When PtCd2Na3O6 [#12] is calculated with r2SCAN, the Pt magnetic moment is 0.30 Bohr magnetons.

When NaLi2UCl6 [R3] is calculated with r2SCAN+U, the U magnetic moment is 2.72 Bohr magnetons.

We ran r2SCAN on PdY6Si2 [#189] and found that its Pd magnetic moment is 0.07 Bohr magnetons and its Si magnetic moment is -0.06 Bohr magnetons.

We ran r2SCAN on Pt3Pd2Ni3 [#12] and found that its Pd magnetic moment is 0.27 Bohr magnetons.

When CeGa3B4O12 [#155] is calculated with r2SCAN+U, the Ce magnetic moment is 0.95 Bohr magnetons.

We ran r2SCAN on Al2Rh2Co2MnTi [#115] and found that its Ti magnetic moment is -0.38 Bohr magnetons, its Mn magnetic moment is 3.51 Bohr magnetons, its Co magnetic moment is 1.15 Bohr magnetons and its Rh magnetic moment is 0.14 Bohr magnetons.

When UCo2Ge2 [I4/mmm] is calculated with r2SCAN, the U magnetic moment is 2.30 Bohr magnetons and the Co magnetic moment is -1.22 Bohr magnetons. As measured, it has an ordered moment of 1.5 μB (polycrystal, for U, 13 K, neutron diffraction).

When Na2CuP2O7 [P21/c] is calculated with r2SCAN, the Cu magnetic moment is 0.70 Bohr magnetons.

We ran r2SCAN+rVV10 on Ag7KBr12 [#204] and found that its Br magnetic moment is 0.05 Bohr magnetons.

When K2Pa2UTe6 [C2/m] is calculated with r2SCAN+rVV10, the Pa magnetic moment is 1.28 Bohr magnetons and the U magnetic moment is 2.70 Bohr magnetons.

We ran r2SCAN on Y5Cu2Ga [I4/mcm] and found that its Ga magnetic moment is 0.04 Bohr magnetons.

When SnScY [#139] is calculated with r2SCAN, the Y magnetic moment is 0.19 Bohr magnetons, the Sc magnetic moment is 0.33 Bohr magnetons and the Sn magnetic moment is -0.05 Bohr magnetons.